First-principles data

Within PET-OMAD-S (machine-learned potential), Ga$_3$N$_2$As in P6$_3$mc is found to have a formation enthalpy of -0.22 eV/atom. Within r2SCAN, CdMg2S2Se in R3m is found to have a hole effective mass (harmonic mean over directions) of 0.486 m0. Within PET-MAD-S 1.6+D3(BJ) (machine-learned potential), CsSnGaF6 in P1 (-3.6% uniaxial strain along [001]) (remark: doubtful: this method may have relaxed the cell to another structure than the given one; without LO-TO splitting) is found to have a highest phonon wavenumber at q = 0 (without LO–TO splitting) of 570 cm⁻¹. Within PBEsol, NbW in Fd-3m (-3% uniaxial strain along [001]) is found to have a lowest zone-center optical phonon frequency (negative if imaginary) of 171.0 cm⁻¹. Within DD-RSH-CAM, B1 CdS (+3% [001] uniaxial strain) is found to have a theoretical VBM–CBM gap of 1.40 eV. As measured, unstrained CdS (wurtzite, zincblende) has a band gap of 2.42 eV (300 K, direct). Within HSEsol, Pd$_3$Mg$_2$Sb in P$\bar{3}$m1 (under biaxial strain of +2.4% in the (0001) plane) is found to have a theoretical VBM–CBM gap of 0.00 eV. Within PBEsol+D3, the beryllium cadmium tin phosphide BeCdSn2P4 in I-4 (remark: doubtful) is found to have a m$_e$* of 0.10 m0. NiSe in P4$_2$/mmc was studied in HSE06, where its cell volume per atom equals 18.7 Å3/atom. In the lab, NiSe (P63/mmc) shows a volume of 15.55 Å³/atom (diffraction). Within PET-OMat-S (machine-learned potential), SbB3N4 in P-4m2 is found to have a cell volume per atom of 8.2 Å3/atom. Within r²SCAN+D3(BJ), RhAgRbKF$_6$ in F$\bar{4}$3m is found to have a m$_e$* of 1.01 m0. Within sX-LDA, GeSe in P3m1 is found to have a theoretical E$_g$ (direct) of 1.319 eV. In the lab, GeSe (Pnma) shows a smallest direct gap of 1.15 eV (single crystal, room-temperature absorption). CoSbS4 in C2/m was studied in rVV10, where its arithmetic mean of the Voigt and Reuss shear moduli equals 27.46 GPa, its modulus of elasticity (Hill average) equals 68.57 GPa and its polycrystalline Poisson's ratio ν (Hill average) equals 0.248. Mg3Mn2HgSe6 in P3m1 was studied in r2SCAN (remark: not the ground state), where its lowest zone-center optical phonon frequency (negative if imaginary) equals 20.78 cm⁻¹. ScSeF in C2/m (+2.25% biaxial strain in the (001) plane, other dimensions held) was studied in rVV10, where its E$_{strain}$ equals 9.346 meV atom⁻¹ and its avg. in-plane stress (+ = tension) equals 3.414 GPa. Al$_7$Rh in P4/mmm was studied in r²SCAN-L, where its density of states within about 0.2 eV of the Fermi energy equals 0.335 states/eV per atom. GaInSbP in P4/nmm was studied in PET-MAD-S 1.6 (machine-learned potential), where its lowest zone-center optical phonon frequency (negative if imaginary) equals 41.01 cm⁻¹. Within SOGGA, NbAlO$_4$ in P2/c is found to have an energy per atom referenced to the C2/m structure of 15.05 meV atom⁻¹. InAl$_3$Si$_2$O$_{10}$ in Pnn2 was studied in SevenNet-l3i5 (machine-learned potential), where its formation enthalpy equals -2.67 eV/atom. PtNiB2 in Pmn21 (on the lattice of CoNiB2) was studied in r²SCAN+rVV10, where its theoretical VBM–CBM gap equals 0.00 eV. BaPt2Zn2 in I4/mmm (+3.38% shear strain between [100] and [001]) was studied in r2SCAN, where its lowest zone-center optical phonon frequency (negative if imaginary) equals 63.85 cm⁻¹. HfMnBr$_6$ in R$\bar{3}$ was studied in r²SCAN+rVV10, where its net spin moment equals 0.62 μB per atom. Zr3BC3 in P4/mmm was studied in HSE06, where its elastic constant C$_{33}$ equals 542.7 GPa, its elastic constant C$_{44}$ equals 111.0 GPa, its polycrystalline Poisson's ratio ν (Hill average) equals 0.221, its longitudinal sound velocity v$_l$ (polycrystalline) equals 8.151 km s⁻¹, its polycrystalline transverse sound velocity equals 4.881 km s⁻¹ and its elastic-constant Debye temperature T$_D$ equals 698.1 K. Al$_3$PdCo$_2$ in P$\bar{3}$m1 was studied in PBEsol, where its E$_{mix}$ (ref. PdAl and CoAl, both Pm$\bar{3}$m) equals 63.44 meV atom⁻¹, its polycrystalline Poisson's ratio ν (Hill average) equals 0.290, its longitudinal sound velocity v$_l$ (polycrystalline) equals 6.555 km s⁻¹, its polycrystalline transverse sound velocity equals 3.566 km s⁻¹ and its elastic-constant Debye temperature T$_D$ equals 513.2 K. Within MACE-MPA-0 (machine-learned potential), Mg2BeO3 in Cc (remark: without LO-TO splitting) is found to have a highest phonon wavenumber at q = 0 (without LO–TO splitting) of 681 cm⁻¹. MgAl2GeN4 in I-42m (+1.5% biaxial strain in the (100) plane) was studied in HSE06+BSE, where its refractive index at λ = 589 nm from the Bethe–Salpeter equation equals 2.298. Within r2SCAN, CaSO$_4$ in I4$_1$/amd is found to have an elastic constant C$_{33}$ of 230.1 GPa, an elastic constant C$_{44}$ of 47.09 GPa, a polycrystalline Poisson's ratio ν (Hill average) of 0.299, a longitudinal sound velocity v$_l$ (polycrystalline) of 6.644 km s⁻¹, a polycrystalline transverse sound velocity of 3.554 km s⁻¹ and an elastic-constant Debye temperature T$_D$ of 511.2 K. In experiments on CaSO4 (anhydrite, Cmcm), the Poisson's ratio is 0.28 (isotropic polycrystal average), the longitudinal speed of sound is 6.01 km/s (isotropic polycrystalline average) and the transverse speed of sound is 3.13 km/s (isotropic polycrystalline average). Within PBEsol, ZrNi6Al in P4/mmm is found to have a density of states within about 0.2 eV of the Fermi energy of 0.731 states/eV per atom, an arithmetic mean of the Voigt and Reuss shear moduli of 89.14 GPa, a modulus of elasticity (Hill average) of 232.5 GPa, an elastic constant C$_{11}$ of 278.5 GPa, an elastic constant C$_{12}$ of 150.9 GPa and an elastic constant C$_{13}$ of 164.7 GPa. AlCu$_2$Zr in P6$_3$/mmc was studied in r2SCAN, where its resistivity ρ at 300 K equals 25.6 μΩ cm. Within r2SCAN, GaAlSb$_2$O$_8$ in P2 (under biaxial strain of -1% in the (001) plane) is found to have a lowest zone-center optical phonon frequency (negative if imaginary) of 178.0 cm⁻¹, a mean high-frequency relative permittivity of 3.931 and an isotropically averaged refractive index n(λ → ∞) of 1.983. Within LDA, Co$_2$LaMgP$_2$ in P$\bar{3}$m1 is found to have a density of states within about 0.2 eV of the Fermi energy of 0.564 states/eV per atom. Within HSE06, NiIr$_4$ in Immm is found to have a B$_0$ of 362 GPa. Within PBEsol, CaLa3Pd2Zn4 in C2 is found to have a longitudinal sound velocity v$_l$ (polycrystalline) of 3.809 km s⁻¹, a polycrystalline transverse sound velocity of 1.962 km s⁻¹ and an elastic-constant Debye temperature T$_D$ of 233.9 K.